Simulation summary

Task: estimate the PBE result for tetragonal Ga$_2$AlSb$_3$ (I$\bar{4}$m2).
Answer: θ$_D$ from the mean sound velocity 259.1 K

Task: estimate the MEAM (force field) result for Ti (Fm-3m).
Answer: θ$_D$ from the mean sound velocity 411.4 K
As measured, Ti (α, A3, P63/mmc) has a Debye temperature of 415 K.

Q: What does PBEsol give for trigonal ordered Cd$_{0.5}$Zn$_{0.5}$S (P3m1)?
A: The θ$_D$ from the mean sound velocity is 268.9 K.

Q: What does MACE-MPA-0 (machine-learned potential) give for orthorhombic NiSi (Pmmn) (remark: doubtful: it relaxed to a cell whose proportions differ from the given one's by over 8%)?
A: The θ$_D$ from the mean sound velocity is 528.5 K.
Experiment gives NiSi (Pnma) a Debye temperature of 497 K (single crystal, calorimetric, T^3 term of the low-temperature specific heat).

Q: What does PBE give for tetragonal TiSiO$_4$ (I$\bar{4}$)?
A: The θ$_D$ from the mean sound velocity is 454.9 K.

Task: estimate the MACE-MPA-0 (machine-learned potential) result for tetragonal Zr$_2$N$_2$O (I4/mmm).
Answer: θ$_D$ from the mean sound velocity 279.0 K

Q: What does PET-OMat-S+D3(BJ) (machine-learned potential) give for monoclinic Ga$_3$BAs$_3$Sb (Cm)?
A: The θ$_D$ from the mean sound velocity is 312.8 K.

Q: What does PBE give for LuAl3O6 (R3)?
A: The θ$_D$ from the mean sound velocity is 635.4 K.

Task: estimate the LDA result for trigonal CaGe$_2$ (P$\bar{3}$m1).
Answer: θ$_D$ from the mean sound velocity 292.4 K

Task: estimate the PBEsol result for α-PbO2-type SnO2 (Pbcn).
Answer: θ$_D$ from the mean sound velocity 497.5 K
As measured, SnO2 (P42/mnm) has a Debye temperature of 555 K (single crystal, from elastic constants, from ultrasonic elastic constants).

Task: estimate the LDA result for hexagonal diamond Si (P63/mmc).
Answer: θ$_D$ from the mean sound velocity 637.4 K
Measurements on Si (Fd-3m) find a Debye temperature of 649 K (0 K, from elastic constants).

Task: estimate the GFN1-xTB (tight binding) result for Al6P4SbAs (Cm).
Answer: θ$_D$ from the mean sound velocity 390.1 K

Q: What does LDA give for Hg2STe (P3m1)?
A: The θ$_D$ from the mean sound velocity is 127.0 K.

Q: What does SevenNet-0 (machine-learned potential) give for trigonal ThZr$_2$O$_6$ (P$\bar{3}$1m)?
A: The θ$_D$ from the mean sound velocity is 409.3 K.

Q: What does r2SCAN give for orthorhombic Zn$_3$CdS$_3$Se (Amm2)?
A: The θ$_D$ from the mean sound velocity is 290.4 K.

Q: What does PBE give for tetragonal GeAl$_2$HfO$_6$ (P4/mmm)?
A: The θ$_D$ from the mean sound velocity is 644.5 K.

Task: estimate the r2SCAN result for YNbO4 (P2/c).
Answer: θ$_D$ from the mean sound velocity 513.9 K

Q: What does PBE+D3 give for tetragonal Li$_4$SrSe$_2$I$_2$ (P4/mmm)?
A: The θ$_D$ from the mean sound velocity is 198.0 K.

Task: estimate the PBE result for trigonal SbPbBiO$_6$ (P312).
Answer: θ$_D$ from the mean sound velocity 292.4 K

Task: estimate the PBE result for CsCl-type MgAg.
Answer: θ$_D$ from the mean sound velocity 276.9 K

Task: estimate the r2SCAN result for löllingite-type RuAs$_2$.
Answer: θ$_D$ from the mean sound velocity 486.8 K

Q: What does PET-OMat-S (machine-learned potential) give for monoclinic In$_3$Al$_3$N$_4$P$_2$ (Cm)?
A: The θ$_D$ from the mean sound velocity is 394.1 K.

Q: What does PBEsol give for β-Mg3As2 (P-3m1)?
A: The θ$_D$ from the mean sound velocity is 327.6 K.

Task: estimate the PBE result for tetragonal YInN$_2$ (I4$_1$/amd).
Answer: θ$_D$ from the mean sound velocity 497.0 K